Computed values

* C (Fd-3m), +1.2% uniaxial strain along [111]: MS0 volume 5.7 Å³ per atom [expt.: unstrained C (Fd-3m): volume = 5.67 Å³/atom (323 K, diffraction)]
* ordered Hf0.5Zr0.5O2 (P21/c): PBEsol (remark: without LO-TO splitting) top optical phonon 784 cm⁻¹
* KTlO2 (P-3m1): PBEsol elastic Debye temperature 270.1 K
* Fe2CoSi (I-4m2): r2SCAN net moment 1.31 μB per atom [expt.: Fe2CoSi (F-43m): saturation moment per atom = 1.22 μB (polycrystal, 5 K, SQUID magnetometry at 5 T)]
* B7N6As (R3m): PBEsol density of states within about 0.4 eV of the Fermi level 0.062 states/eV per atom
* SrCaBi2O6 (R3), (10-10) plane strained biaxially by -0.75%: PBEsol (remark: without LO-TO splitting) top optical phonon 595 cm⁻¹
* RbCsAu4P2 (I-4m2): PBEsol bulk modulus 37 GPa
* ordered InP0.75Sb0.25 (Pmm2): PET-OMat-S (machine-learned potential) energy of formation -0.17 eV per atom